First-principles data

K2SrMg2S4 [C2/m] was studied in SCAN0, where its calculated min. direct gap equals 4.613 eV. Within hybrid DFT (HSE06), YInS2 [R-3m, #166] (using the YInSe2 cell parameters) is found to have a calculated min. direct gap of 2.824 eV. 3R-ZIS was studied in r²SCAN+D3(BJ), where its calculated min. direct gap equals 0.588 eV. As measured, ZnIn2S4 (R3m) has a band gap of 2.86 eV (single crystal, optical absorption at room temperature). Within LC-ωPBE, ordered AlP0.25As0.75 [R3m, #160] (under 2 GPa pressure) is found to have a calculated min. direct gap of 7.913 eV. Ba2MgAl2As4 [C2/m, #12] was studied in hybrid DFT (HSE06), where its calculated min. direct gap equals 1.176 eV. Within hybrid DFT (HSE06), Cu2CdSiSeTe3 [Cm, #8] is found to have a calculated min. direct gap of 1.261 eV. SnSiGe2 [P3m1] (at 6 GPa) was studied in MVS, where its calculated min. direct gap equals 0.414 eV. Within hybrid DFT (HSE06), gamma-TeO2 [P212121] (+4.5% shear strain between [010] and [001]) is found to have a calculated min. direct gap of 4.457 eV. Experimentally, unstrained TeO2 (alpha-TeO2 (paratellurite), P41212) has a smallest direct gap of 3.79 eV (powder, diffuse reflectance spectroscopy). ordered Zn2PI0.5Br0.5 [I-4, #82] was studied in SCAN, where its calculated min. direct gap equals 2.201 eV. Sc2S3 [Immm] was studied in hybrid DFT (HSE06), where its calculated min. direct gap equals 2.726 eV. In the lab, Sc2S3 (Fddd) shows a band gap of 2.8 eV. Within hybrid DFT (HSE06), Cs2LiScCl6 [P-3m1, #164] is found to have a calculated min. direct gap of 5.544 eV. indium monotelluride [R-3m, #166] was studied in HSE06+D3(BJ), where its calculated min. direct gap equals 0.921 eV. Measurements on InTe (tetragonal TlSe-type, I4/mcm) find a band gap of 0.4 eV (77 K, scanning tunnelling spectroscopy).